Relaxed structures from a DFT study of Sc on Mo's site in MoS2 (R3m)

They can include metastable forms and reference structures, such as a clean host or a free molecule. Learned potentials proposed many of the starting structures, and made any amorphous part.

A periodic cell (Mo15S32Sc, charge -1), relaxed in r2SCAN+rVV10:
48
Lattice="6.3508 -3.6667 -6.1949 0 7.3333 -6.1949 6.3508 3.6667 6.1949" pbc="T T T"
S 6.356 -1.697 -7.753
S 4.766 0.959 -7.761
S 7.944 0.96 -7.76
S 3.209 3.644 -7.763
S 6.354 3.666 -7.769
S 1.694 6.356 -7.759
S 4.799 6.407 -7.758
S 11.017 6.356 -7.761
Mo 4.77 -0.846 -6.194
Mo 7.939 -0.844 -6.191
Mo 3.187 1.837 -6.197
Mo 9.523 1.839 -6.195
Mo 6.354 1.859 -6.198
Mo 1.643 4.548 -6.204
Mo 11.066 4.549 -6.204
Mo 4.785 4.573 -6.204
Mo 7.923 4.574 -6.204
Mo 3.236 7.302 -6.197
Mo 9.472 7.302 -6.2
S 6.354 -1.7 -4.636
S 4.766 0.964 -4.629
S 7.943 0.966 -4.628
S 3.21 3.65 -4.639
S 6.354 3.675 -4.635
S 9.499 3.653 -4.638
S 1.693 6.357 -4.641
S 4.8 6.404 -4.642
S 7.909 6.405 -4.643
S 11.015 6.359 -4.641
S 7.908 -0.926 -1.564
S 3.15 7.311 -1.567
S 3.161 1.83 -1.536
S 6.352 1.839 -1.548
S 9.547 1.83 -1.539
S 4.766 4.581 -1.548
S 7.942 4.581 -1.55
S 6.354 7.34 -1.546
Mo 6.353 -0.002 -0.004
Mo 4.756 2.747 0.005
Mo 7.951 2.746 0.003
Mo 6.355 5.501 0.001
Sc 6.354 10.994 -0.006
S 3.16 1.827 1.541
S 9.547 1.827 1.537
S 6.354 7.351 1.533
S 6.355 1.835 1.552
S 4.766 4.586 1.556
S 7.944 4.585 1.554

A periodic cell (Mo15S32Sc, charge -1, atomic moments summing to 1.7 μB), relaxed in r2SCAN+rVV10 with forces of up to 0.12 eV/Å left:
48
Lattice="6.3508 -3.6667 -6.1949 0 7.3333 -6.1949 6.3508 3.6667 6.1949" pbc="T T T"
S 6.353 -1.712 -7.77
S 4.764 0.962 -7.762
S 7.947 0.958 -7.763
S 3.191 3.657 -7.758
S 6.353 3.667 -7.766
S 1.68 6.373 -7.777
S 4.794 6.406 -7.759
S 7.908 6.401 -7.764
S 11.023 6.373 -7.776
Mo 4.769 -0.833 -6.196
Mo 7.95 -0.841 -6.196
Mo 3.181 1.842 -6.198
Mo 6.356 1.855 -6.199
Mo 1.608 4.555 -6.2
Mo 4.781 4.577 -6.201
Mo 7.924 4.578 -6.201
Mo 3.222 7.292 -6.197
Mo 9.472 7.28 -6.198
S 6.353 -1.709 -4.622
S 4.764 0.966 -4.63
S 7.947 0.961 -4.631
S 3.192 3.66 -4.64
S 6.353 3.671 -4.635
S 9.515 3.659 -4.641
S 1.68 6.372 -4.618
S 4.795 6.404 -4.638
S 7.907 6.399 -4.632
S 11.021 6.371 -4.62
S 6.357 1.833 -1.558
S 4.77 4.577 -1.553
S 7.943 4.576 -1.554
S 3.166 7.323 -1.562
S 6.354 7.327 -1.557
S 3.165 1.833 -1.536
S 9.551 1.828 -1.531
Mo 6.356 0.002 -0.003
Mo 4.772 2.744 0.001
Mo 7.942 2.744 0.002
Mo 3.177 5.508 -0.003
Mo 6.357 5.499 -0.001
Mo 4.751 8.213 -0.006
Sc 6.352 10.996 -0.003
S 3.164 1.833 1.534
S 9.552 1.826 1.53
S 6.353 7.332 1.546
S 6.357 1.832 1.56
S 4.769 4.579 1.554
S 7.944 4.579 1.555

A periodic cell (Mo15S32Sc, charge +1, atomic moments summing to 1.7 μB), relaxed in r2SCAN+rVV10 with forces of up to 0.18 eV/Å left:
48
Lattice="6.3508 -3.6667 -6.1949 0 7.3333 -6.1949 6.3508 3.6667 6.1949" pbc="T T T"
S 6.354 -1.695 -7.758
S 4.76 0.965 -7.754
S 7.949 0.963 -7.755
S 3.208 3.644 -7.76
S 6.353 3.666 -7.764
S 1.699 6.361 -7.769
S 11.012 6.361 -7.771
Mo 4.769 -0.837 -6.191
Mo 7.94 -0.837 -6.19
Mo 6.354 1.855 -6.193
Mo 1.647 4.548 -6.201
Mo 11.061 4.547 -6.204
Mo 4.784 4.58 -6.2
Mo 7.925 4.58 -6.202
Mo 3.249 7.291 -6.201
Mo 9.459 7.29 -6.204
S 6.354 -1.703 -4.632
S 4.757 0.969 -4.628
S 7.952 0.969 -4.629
S 3.207 3.651 -4.635
S 6.355 3.676 -4.632
S 9.502 3.651 -4.638
S 1.698 6.362 -4.633
S 4.806 6.406 -4.63
S 7.904 6.405 -4.632
S 11.008 6.36 -4.636
S 4.807 -0.929 -1.572
S 7.901 -0.93 -1.574
S 6.354 1.838 -1.557
S 4.772 4.575 -1.557
S 7.938 4.576 -1.557
S 3.15 7.31 -1.567
S 3.162 1.831 -1.538
S 9.547 1.832 -1.54
S 6.356 7.338 -1.549
Mo 6.354 0.005 -0.003
Mo 4.76 2.744 0.001
Mo 7.949 2.744 0.001
Mo 3.188 5.501 -0.001
Mo 6.354 5.505 -0.003
Mo 9.52 5.501 0
S 3.165 1.829 1.539
S 9.544 1.827 1.537
S 6.353 7.347 1.534
S 6.355 1.837 1.556
S 4.774 4.58 1.558
S 7.934 4.579 1.558
Sc 6.354 3.663 6.186

A periodic cell (Mo15S32Sc, atomic moments summing to 2.5 μB), relaxed in r2SCAN+rVV10 with forces of up to 0.17 eV/Å left:
48
Lattice="6.3508 -3.6667 -6.1949 0 7.3333 -6.1949 6.3508 3.6667 6.1949" pbc="T T T"
S 6.354 -1.712 -7.774
S 4.761 0.954 -7.758
S 7.947 0.954 -7.758
S 3.207 3.648 -7.763
S 6.353 3.666 -7.763
S 1.689 6.368 -7.778
S 11.021 6.368 -7.779
Mo 4.761 -0.846 -6.194
Mo 7.947 -0.846 -6.194
Mo 3.175 1.836 -6.197
Mo 6.354 1.85 -6.196
Mo 1.648 4.55 -6.2
Mo 11.06 4.549 -6.201
Mo 4.782 4.581 -6.2
Mo 7.926 4.58 -6.2
Mo 3.245 7.3 -6.2
Mo 9.463 7.3 -6.201
S 6.354 -1.716 -4.619
S 4.76 0.958 -4.631
S 7.949 0.958 -4.631
S 3.207 3.652 -4.633
S 6.354 3.67 -4.635
S 9.502 3.651 -4.634
S 1.691 6.365 -4.62
S 4.8 6.405 -4.628
S 7.908 6.405 -4.629
S 11.016 6.364 -4.62
S 4.8 -0.928 -1.573
S 7.908 -0.929 -1.573
S 6.355 1.836 -1.557
S 4.772 4.58 -1.557
S 7.937 4.58 -1.557
S 3.151 7.315 -1.569
S 3.168 1.833 -1.542
S 9.541 1.833 -1.542
S 6.355 7.344 -1.545
Sc 0.003 0.003 -0.004
Mo 6.354 0.001 -0.002
Mo 4.766 2.749 0
Mo 7.944 2.749 0
Mo 3.183 5.503 -0.003
Mo 6.354 5.506 -0.002
S 3.169 1.83 1.539
S 9.54 1.829 1.538
S 6.354 7.351 1.534
S 6.355 1.835 1.557
S 4.773 4.582 1.557
S 7.936 4.582 1.557

A periodic cell (Mo15S32Sc, charge -2, atomic moments summing to 0.8 μB), relaxed in r2SCAN+rVV10:
48
Lattice="6.3508 -3.6667 -6.1949 0 7.3333 -6.1949 6.3508 3.6667 6.1949" pbc="T T T"
S 6.355 -1.713 -7.778
S 4.767 0.952 -7.769
S 7.94 0.951 -7.767
S 3.204 3.651 -7.77
S 6.353 3.667 -7.773
S 1.685 6.364 -7.778
S 11.025 6.364 -7.782
Mo 4.763 -0.854 -6.205
Mo 7.943 -0.854 -6.201
Mo 3.19 1.842 -6.205
Mo 9.516 1.841 -6.202
Mo 6.353 1.855 -6.205
Mo 11.068 4.549 -6.21
Mo 1.637 4.55 -6.209
Mo 4.782 4.575 -6.208
Mo 7.923 4.575 -6.208
Mo 3.232 7.309 -6.203
Mo 6.354 7.325 -6.204
Mo 9.474 7.31 -6.208
S 6.351 -1.718 -4.633
S 4.766 0.953 -4.638
S 7.938 0.955 -4.636
S 3.204 3.654 -4.643
S 6.353 3.671 -4.642
S 9.502 3.656 -4.643
S 1.68 6.365 -4.636
S 4.793 6.404 -4.645
S 7.916 6.405 -4.646
S 11.025 6.366 -4.639
S 4.793 -0.926 -1.569
S 7.913 -0.928 -1.571
S 6.351 1.835 -1.554
S 4.763 4.584 -1.554
S 7.941 4.585 -1.556
S 3.15 7.316 -1.574
S 6.353 7.344 -1.552
S 3.165 1.83 -1.544
S 9.54 1.83 -1.549
Mo 4.758 2.749 -0.002
Mo 7.947 2.749 -0.006
Mo 6.353 5.505 -0.006
S 3.162 1.826 1.534
S 6.354 1.833 1.545
S 9.544 1.826 1.528
S 4.763 4.588 1.548
S 7.944 4.587 1.545
S 6.352 7.353 1.526
Sc 6.353 3.664 6.179

A periodic cell (Mo15S32Sc, charge -3), relaxed in r2SCAN+rVV10:
48
Lattice="6.3508 -3.6667 -6.1949 0 7.3333 -6.1949 6.3508 3.6667 6.1949" pbc="T T T"
S 6.351 -1.742 -7.793
S 6.352 3.665 -7.783
S 1.666 6.373 -7.786
S 11.038 6.375 -7.785
Mo 4.754 -0.867 -6.209
Mo 7.948 -0.866 -6.208
Mo 3.194 1.842 -6.217
Mo 6.351 1.846 -6.22
Mo 9.508 1.842 -6.216
Mo 1.632 4.549 -6.21
Mo 11.071 4.55 -6.209
Mo 4.779 4.573 -6.218
Mo 7.925 4.574 -6.217
Mo 3.227 7.315 -6.207
Mo 6.352 7.315 -6.213
Mo 9.476 7.315 -6.206
S 4.768 0.944 -4.65
S 3.203 3.653 -4.651
S 6.351 3.664 -4.657
S 4.787 6.4 -4.651
S 6.351 -1.73 -4.617
S 7.935 0.944 -4.65
S 9.5 3.653 -4.65
S 1.673 6.366 -4.622
S 7.915 6.401 -4.65
S 11.029 6.367 -4.62
S 4.781 -0.927 -1.578
S 7.923 -0.927 -1.577
S 3.165 1.824 -1.554
S 6.351 1.828 -1.564
S 9.537 1.824 -1.554
S 1.585 4.601 -1.584
S 4.761 4.584 -1.566
S 7.941 4.584 -1.566
S 11.118 4.6 -1.585
S 3.156 7.325 -1.583
S 9.546 7.324 -1.584
S 6.351 7.35 -1.555
Sc 0.002 0 -0.004
Mo 4.759 2.747 -0.015
Mo 7.943 2.747 -0.016
Mo 6.351 5.506 -0.017
S 3.166 1.827 1.526
S 6.351 1.829 1.534
S 9.535 1.827 1.526
S 4.759 4.586 1.532
S 7.944 4.586 1.532
S 6.352 7.348 1.522

A periodic cell (Mo31S64Sc, charge -1), relaxed in r2SCAN+rVV10:
96
Lattice="-12.7017 0 0 -6.3508 -11 0 -6.3508 -3.6667 12.3898" pbc="T T T"
Mo -12.701 -10.997 0.001
Sc -6.352 -10.996 0.001
Mo -14.293 -8.247 0.003
Mo -11.111 -8.248 0.002
Mo -7.941 -8.181 0.002
Mo -4.762 -8.179 0.002
Mo -12.702 -5.492 0.002
Mo -9.524 -5.494 0.001
Mo -6.351 -5.471 0.001
Mo -3.177 -5.493 0.001
Mo -11.06 -2.78 0.001
Mo -7.918 -2.756 0.001
Mo -4.782 -2.756 0.001
Mo -1.641 -2.779 0.001
Mo -9.469 -0.026 0.001
Mo -3.231 -0.024 0.001
S -15.89 -9.169 1.541
S -9.514 -9.169 1.541
S -12.702 -3.648 1.54
S -12.702 -9.161 1.556
S -6.352 -9.044 1.562
S -14.289 -6.413 1.556
S -11.115 -6.413 1.555
S -7.944 -6.374 1.561
S -4.758 -6.373 1.561
S -9.497 -3.684 1.56
S -6.351 -3.661 1.569
S -3.204 -3.683 1.56
S -11.013 -0.971 1.561
S -1.688 -0.969 1.563
S -7.904 -0.926 1.56
S -4.796 -0.925 1.56
S -19.052 -10.996 4.634
S -15.876 -10.998 4.637
S -12.702 -10.997 4.64
S -9.527 -10.997 4.637
S -17.466 -8.244 4.637
S -14.291 -8.247 4.637
S -11.112 -8.247 4.637
S -7.938 -8.244 4.637
S -15.878 -5.495 4.64
S -12.701 -5.494 4.637
S -9.525 -5.495 4.64
S -6.351 -5.495 4.643
S -14.291 -2.746 4.637
S -11.112 -2.746 4.637
S -7.939 -2.746 4.643
S -4.763 -2.746 4.642
Mo -19.052 -12.829 6.19
Mo -15.877 -12.829 6.194
Mo -12.702 -12.829 6.197
Mo -9.526 -12.829 6.194
Mo -17.464 -10.079 6.19
Mo -14.29 -10.08 6.192
Mo -11.114 -10.08 6.192
Mo -7.939 -10.079 6.189
Mo -15.877 -7.329 6.192
Mo -12.702 -7.329 6.189
Mo -9.526 -7.329 6.192
Mo -6.351 -7.329 6.194
Mo -14.289 -4.579 6.192
Mo -11.114 -4.578 6.192
Mo -7.939 -4.579 6.197
Mo -4.763 -4.579 6.197
S -19.053 -10.995 7.744
S -15.877 -10.995 7.748
S -12.702 -10.993 7.749
S -9.526 -10.995 7.747
S -17.464 -8.246 7.747
S -14.289 -8.245 7.744
S -11.115 -8.245 7.744
S -7.94 -8.247 7.747
S -15.875 -5.497 7.748
S -12.702 -5.497 7.744
S -9.528 -5.497 7.749
S -14.289 -2.746 7.748
S -11.115 -2.746 7.748
S -6.351 -5.496 7.752
S -7.939 -2.745 7.753
S -4.763 -2.745 7.752
S -19.053 -12.826 10.838
S -12.702 -12.712 10.834
S -20.639 -10.08 10.839
S -17.467 -10.08 10.839
S -14.293 -10.042 10.832
S -11.11 -10.041 10.832
S -15.848 -7.35 10.832
S -12.701 -7.328 10.823
S -9.555 -7.349 10.832
S -17.365 -4.636 10.833
S -14.255 -4.593 10.832
S -11.146 -4.592 10.832
S -8.037 -4.635 10.832
S -22.24 -12.835 10.854
S -15.866 -12.834 10.853
S -19.053 -7.317 10.852

A periodic cell (Mo31S64Sc, atomic moments summing to 2.5 μB), relaxed in r2SCAN+rVV10:
96
Lattice="-12.7017 0 0 -6.3508 -11 0 -6.3508 -3.6667 12.3898" pbc="T T T"
Mo -12.702 -10.994 -0.001
Sc -6.35 -10.995 0.002
Mo -14.291 -8.248 0
Mo -11.114 -8.246 0
Mo -7.94 -8.171 -0.001
Mo -4.762 -8.172 0
Mo -15.874 -5.498 -0.001
Mo -12.701 -5.495 0
Mo -9.527 -5.496 -0.001
Mo -6.351 -5.482 -0.001
Mo -7.925 -2.754 -0.001
Mo -4.775 -2.753 -0.001
Mo -9.461 -0.033 -0.001
S -15.889 -9.17 1.539
S -9.515 -9.169 1.538
S -12.701 -3.65 1.538
S -12.702 -9.159 1.558
S -6.351 -9.053 1.581
S -14.285 -6.416 1.558
S -11.117 -6.415 1.558
S -7.944 -6.378 1.566
S -4.758 -6.377 1.566
S -9.499 -3.684 1.565
S -6.351 -3.663 1.562
S -3.203 -3.684 1.565
S -11.02 -0.966 1.581
S -1.681 -0.967 1.58
S -7.906 -0.927 1.565
S -4.796 -0.926 1.565
S -19.052 -10.997 4.639
S -15.876 -10.997 4.641
S -12.701 -10.997 4.641
S -9.527 -10.997 4.641
S -17.465 -8.246 4.641
S -14.291 -8.248 4.638
S -11.112 -8.248 4.639
S -7.939 -8.246 4.641
S -15.877 -5.497 4.641
S -12.701 -5.495 4.639
S -9.526 -5.497 4.642
S -6.351 -5.497 4.643
S -14.29 -2.747 4.641
S -11.113 -2.747 4.641
S -7.939 -2.747 4.643
S -4.763 -2.747 4.643
Mo -19.053 -12.83 6.194
Mo -15.877 -12.83 6.196
Mo -12.702 -12.83 6.197
Mo -9.527 -12.83 6.196
Mo -17.464 -10.08 6.194
Mo -14.289 -10.08 6.194
Mo -11.114 -10.08 6.194
Mo -7.939 -10.08 6.194
Mo -15.877 -7.33 6.194
Mo -12.701 -7.33 6.191
Mo -9.526 -7.33 6.194
Mo -6.351 -7.33 6.196
Mo -14.289 -4.58 6.194
Mo -11.114 -4.58 6.194
Mo -7.939 -4.58 6.197
Mo -4.763 -4.58 6.197
S -19.052 -10.997 7.748
S -12.702 -10.994 7.748
S -17.464 -8.246 7.75
S -14.288 -8.246 7.746
S -11.115 -8.246 7.746
S -15.875 -5.498 7.748
S -12.702 -5.498 7.746
S -9.528 -5.498 7.749
S -15.877 -10.996 7.75
S -9.527 -10.996 7.75
S -7.939 -8.247 7.75
S -6.351 -5.497 7.752
S -14.29 -2.747 7.75
S -11.114 -2.747 7.75
S -7.938 -2.747 7.752
S -4.764 -2.747 7.752
S -19.053 -12.824 10.833
S -12.702 -12.723 10.81
S -20.635 -10.083 10.833
S -17.469 -10.082 10.833
S -14.294 -10.044 10.824
S -11.109 -10.044 10.824
S -15.85 -7.351 10.824
S -9.553 -7.351 10.824
S -12.702 -7.33 10.827
S -17.374 -4.63 10.81
S -14.257 -4.593 10.823
S -11.146 -4.593 10.823
S -8.028 -4.63 10.811
S -22.239 -12.835 10.851
S -15.867 -12.834 10.851
S -19.052 -7.319 10.851
Mo -17.401 -6.45 12.388
Mo -8.001 -6.452 12.388
Mo -9.592 -3.698 12.388

A periodic cell (Mo31S64Sc, charge -2, atomic moments summing to 0.8 μB), relaxed in r2SCAN+rVV10:
96
Lattice="-12.7017 0 0 -6.3508 -11 0 -6.3508 -3.6667 12.3898" pbc="T T T"
Sc -6.352 -10.996 0.002
Mo -14.291 -8.247 0.003
Mo -11.112 -8.247 0.003
Mo -7.945 -8.188 0.002
Mo -4.758 -8.187 0.003
Mo -12.702 -5.494 0.003
Mo -9.52 -5.492 0.001
Mo -6.351 -5.477 0.002
Mo -3.181 -5.492 0.002
Mo -11.068 -2.78 0.002
Mo -7.922 -2.755 0.001
Mo -4.779 -2.754 0.001
Mo -1.633 -2.78 0.002
Mo -9.472 -0.02 0.002
Mo -6.35 -0.002 0.002
Mo -3.228 -0.018 0.002
S -15.888 -9.169 1.543
S -9.517 -9.168 1.543
S -12.702 -3.651 1.542
S -12.702 -9.163 1.555
S -6.351 -9.056 1.574
S -14.29 -6.412 1.556
S -11.114 -6.412 1.555
S -7.942 -6.381 1.562
S -4.76 -6.38 1.563
S -9.501 -3.68 1.562
S -6.351 -3.662 1.566
S -3.2 -3.679 1.562
S -11.023 -0.965 1.574
S -1.678 -0.964 1.575
S -7.91 -0.926 1.562
S -4.791 -0.925 1.562
S -19.053 -10.996 4.63
S -15.876 -10.997 4.634
S -12.702 -10.997 4.636
S -9.527 -10.997 4.635
S -17.465 -8.245 4.634
S -14.291 -8.247 4.633
S -11.113 -8.247 4.633
S -7.938 -8.245 4.635
S -15.878 -5.496 4.636
S -12.701 -5.495 4.633
S -9.525 -5.496 4.636
S -6.351 -5.496 4.639
S -14.291 -2.746 4.634
S -11.113 -2.746 4.634
S -7.938 -2.747 4.639
S -4.763 -2.747 4.639
Mo -19.052 -12.829 6.188
Mo -15.877 -12.83 6.191
Mo -12.702 -12.829 6.194
Mo -9.526 -12.83 6.191
Mo -17.465 -10.08 6.188
Mo -14.289 -10.08 6.19
Mo -11.114 -10.08 6.19
Mo -7.938 -10.08 6.188
Mo -15.877 -7.33 6.19
Mo -12.702 -7.33 6.187
Mo -9.526 -7.33 6.19
Mo -6.351 -7.33 6.191
Mo -14.289 -4.58 6.19
Mo -11.114 -4.58 6.19
Mo -7.939 -4.58 6.194
Mo -4.763 -4.58 6.194
S -19.052 -10.996 7.744
S -15.877 -10.996 7.746
S -12.702 -10.994 7.747
S -9.526 -10.996 7.746
S -17.464 -8.247 7.746
S -14.288 -8.246 7.743
S -11.115 -8.246 7.743
S -7.939 -8.247 7.746
S -15.875 -5.498 7.747
S -12.702 -5.498 7.743
S -9.528 -5.498 7.747
S -14.289 -2.747 7.746
S -11.115 -2.747 7.746
S -6.351 -5.497 7.752
S -7.939 -2.746 7.752
S -4.763 -2.746 7.752
S -19.053 -12.828 10.84
S -12.702 -12.724 10.822
S -20.64 -10.08 10.84
S -17.465 -10.079 10.84
S -14.292 -10.048 10.831
S -11.111 -10.048 10.832
S -15.853 -7.346 10.831
S -12.702 -7.329 10.827
S -9.551 -7.346 10.831
S -17.375 -4.63 10.821
S -14.262 -4.592 10.831
S -11.141 -4.591 10.831
S -8.027 -4.63 10.82
S -22.238 -12.834 10.853
S -15.868 -12.834 10.852
S -19.053 -7.319 10.852

A periodic cell (Mo31S64Sc, charge -3), relaxed in r2SCAN+rVV10:
96
Lattice="-12.7017 0 0 -6.3508 -11 0 -6.3508 -3.6667 12.3898" pbc="T T T"
Sc -19.052 -10.994 0.014
Mo -14.291 -8.246 0.008
Mo -11.113 -8.246 0.007
Mo -7.95 -8.195 0.009
Mo -4.752 -8.195 0.009
Mo -12.702 -5.494 0.007
Mo -9.516 -5.49 0.006
Mo -6.351 -5.482 0.006
Mo -3.186 -5.489 0.006
Mo -11.075 -2.781 0.009
Mo -7.926 -2.753 0.006
Mo -4.774 -2.752 0.006
Mo -1.625 -2.779 0.009
Mo -9.476 -0.011 0.009
Mo -6.35 -0.007 0.006
Mo -3.224 -0.011 0.009
S -15.884 -9.166 1.549
S -9.519 -9.166 1.549
S -12.702 -3.653 1.549
S -12.702 -9.164 1.559
S -6.351 -9.068 1.597
S -14.292 -6.411 1.558
S -11.112 -6.411 1.558
S -7.94 -6.387 1.568
S -4.762 -6.387 1.568
S -9.505 -3.675 1.568
S -6.351 -3.662 1.566
S -3.196 -3.675 1.568
S -11.034 -0.958 1.596
S -1.668 -0.958 1.597
S -7.916 -0.925 1.569
S -4.785 -0.924 1.569
S -19.052 -10.996 4.628
S -15.876 -10.997 4.635
S -12.702 -10.997 4.637
S -9.527 -10.996 4.635
S -17.465 -8.245 4.635
S -14.29 -8.246 4.635
S -11.113 -8.246 4.635
S -7.939 -8.245 4.635
S -15.878 -5.496 4.637
S -12.702 -5.495 4.635
S -9.525 -5.496 4.637
S -6.351 -5.495 4.639
S -14.29 -2.747 4.635
S -11.113 -2.747 4.635
S -7.937 -2.747 4.639
S -4.764 -2.747 4.639
Mo -19.052 -12.829 6.188
Mo -15.877 -12.83 6.191
Mo -12.701 -12.829 6.196
Mo -9.527 -12.83 6.191
Mo -17.465 -10.08 6.188
Mo -14.289 -10.079 6.191
Mo -11.115 -10.08 6.191
Mo -7.938 -10.08 6.188
Mo -15.877 -7.329 6.191
Mo -12.702 -7.33 6.19
Mo -9.527 -7.329 6.191
Mo -6.351 -7.329 6.191
Mo -14.29 -4.58 6.191
Mo -11.114 -4.58 6.191
Mo -7.939 -4.58 6.196
Mo -4.763 -4.58 6.196
S -19.053 -10.996 7.745
S -15.878 -10.996 7.747
S -12.702 -10.994 7.749
S -9.526 -10.996 7.747
S -17.465 -8.247 7.747
S -14.289 -8.245 7.747
S -11.115 -8.246 7.747
S -7.939 -8.247 7.747
S -15.875 -5.498 7.749
S -12.702 -5.497 7.747
S -9.528 -5.497 7.749
S -14.289 -2.746 7.747
S -11.115 -2.746 7.747
S -6.351 -5.496 7.753
S -7.938 -2.747 7.753
S -4.763 -2.747 7.753
S -19.053 -12.831 10.845
S -12.702 -12.741 10.815
S -20.642 -10.078 10.845
S -17.464 -10.078 10.845
S -14.29 -10.056 10.835
S -11.113 -10.056 10.835
S -15.858 -7.34 10.835
S -12.701 -7.329 10.835
S -9.545 -7.34 10.835
S -17.39 -4.622 10.816
S -14.27 -4.59 10.835
S -11.133 -4.589 10.835
S -8.013 -4.621 10.816
S -22.236 -12.834 10.859
S -15.869 -12.834 10.858
S -19.053 -7.319 10.858

A periodic cell (Mo15S32Sc, charge +1, net moment 2 μB), relaxed in HSE06:
48
Lattice="6.3508 -3.6667 -6.1949 0 7.3333 -6.1949 6.3508 3.6667 6.1949" pbc="T T T"
S 9.493 3.64 -7.751
S 4.813 6.4 -7.752
S 7.894 6.4 -7.753
S 11 6.356 -7.751
S 6.354 -1.685 -7.737
S 4.76 0.972 -7.743
S 7.947 0.972 -7.743
S 3.214 3.64 -7.75
S 6.353 3.668 -7.745
S 1.711 6.355 -7.748
Mo 4.769 -0.814 -6.194
Mo 7.94 -0.814 -6.193
Mo 3.177 1.836 -6.194
Mo 6.355 1.859 -6.193
Mo 1.668 4.533 -6.201
Mo 11.041 4.533 -6.204
Mo 4.783 4.577 -6.2
Mo 7.926 4.577 -6.201
Mo 3.271 7.28 -6.201
Mo 9.438 7.28 -6.204
S 6.354 -1.693 -4.658
S 6.355 3.675 -4.65
S 1.709 6.357 -4.657
S 10.999 6.355 -4.658
S 4.759 0.974 -4.641
S 7.95 0.975 -4.642
S 3.214 3.646 -4.645
S 9.495 3.646 -4.646
S 4.813 6.4 -4.645
S 7.897 6.4 -4.647
S 3.158 1.829 -1.515
S 6.354 1.841 -1.537
S 9.55 1.83 -1.516
S 4.769 4.579 -1.536
S 7.939 4.579 -1.535
S 6.355 7.345 -1.523
Mo 6.355 0.006 -0.004
Mo 4.761 2.746 0.002
Mo 7.948 2.746 0.002
Mo 3.182 5.503 0
Mo 6.354 5.5 0
Sc 6.354 10.991 -0.011
S 3.159 1.825 1.514
S 6.355 1.838 1.539
S 9.55 1.824 1.513
S 4.771 4.581 1.539
S 7.937 4.581 1.539
S 6.353 7.353 1.511

A periodic cell (Mo15S32Sc, net moment 3 μB), relaxed in HSE06:
48
Lattice="6.3508 -3.6667 -6.1949 0 7.3333 -6.1949 6.3508 3.6667 6.1949" pbc="T T T"
S 6.354 -1.706 -7.753
S 3.213 3.646 -7.75
S 9.494 3.646 -7.751
S 1.694 6.361 -7.757
S 4.803 6.402 -7.75
S 7.904 6.402 -7.75
S 11.015 6.362 -7.758
S 4.762 0.962 -7.744
S 7.945 0.962 -7.745
S 6.354 3.668 -7.745
Mo 4.76 -0.826 -6.196
Mo 7.949 -0.825 -6.196
Mo 3.179 1.838 -6.197
Mo 6.354 1.854 -6.197
Mo 1.669 4.535 -6.199
Mo 11.041 4.535 -6.2
Mo 4.784 4.577 -6.199
Mo 7.926 4.578 -6.199
Mo 3.26 7.292 -6.2
Mo 9.45 7.293 -6.2
S 6.355 3.67 -4.652
S 6.354 -1.709 -4.642
S 4.762 0.963 -4.646
S 7.947 0.963 -4.646
S 3.214 3.647 -4.644
S 9.495 3.647 -4.645
S 1.696 6.359 -4.642
S 4.804 6.401 -4.645
S 7.905 6.401 -4.645
S 11.012 6.358 -4.642
S 3.165 1.833 -1.517
S 6.354 1.835 -1.538
S 9.543 1.834 -1.518
S 4.77 4.582 -1.537
S 7.938 4.583 -1.537
S 6.354 7.35 -1.519
Sc 0.004 0.001 -0.004
Mo 6.355 -0.002 -0.003
Mo 4.769 2.751 0
Mo 7.94 2.751 0
Mo 3.179 5.504 -0.002
Mo 6.355 5.502 -0.001
S 3.164 1.83 1.513
S 6.354 1.834 1.538
S 9.544 1.829 1.512
S 4.77 4.583 1.537
S 7.938 4.583 1.538
S 6.354 7.354 1.51

A periodic cell (Mo15S32Sc, charge -1), relaxed in HSE06:
48
Lattice="6.3508 -3.6667 -6.1949 0 7.3333 -6.1949 6.3508 3.6667 6.1949" pbc="T T T"
S 6.354 -1.687 -7.73
S 4.763 0.964 -7.742
S 7.945 0.964 -7.741
S 3.208 3.645 -7.742
S 9.5 3.644 -7.742
S 6.354 3.669 -7.749
S 1.703 6.353 -7.74
S 4.804 6.408 -7.739
S 7.905 6.407 -7.74
S 11.007 6.353 -7.741
Mo 4.767 -0.838 -6.195
Mo 7.941 -0.839 -6.193
Mo 3.186 1.838 -6.196
Mo 9.523 1.837 -6.195
Mo 6.354 1.86 -6.197
Mo 1.641 4.544 -6.202
Mo 11.068 4.543 -6.203
Mo 4.786 4.573 -6.202
Mo 7.924 4.573 -6.202
Mo 3.245 7.3 -6.198
Mo 9.465 7.301 -6.201
S 6.354 -1.691 -4.66
S 3.21 3.649 -4.656
S 9.499 3.649 -4.657
S 6.355 3.675 -4.653
S 1.702 6.354 -4.661
S 4.804 6.404 -4.66
S 7.906 6.404 -4.66
S 11.006 6.353 -4.662
S 4.764 0.967 -4.647
S 7.944 0.968 -4.647
S 3.161 1.83 -1.518
S 6.353 1.84 -1.531
S 9.546 1.831 -1.52
S 4.766 4.581 -1.531
S 7.942 4.582 -1.532
S 6.354 7.339 -1.528
Mo 6.356 0 -0.004
Mo 4.758 2.746 0.003
Mo 7.95 2.747 0.002
Mo 6.354 5.498 0
Sc 6.354 10.988 -0.008
S 3.16 1.826 1.521
S 6.355 1.836 1.534
S 9.548 1.826 1.518
S 4.766 4.584 1.537
S 7.943 4.584 1.536
S 6.354 7.347 1.516
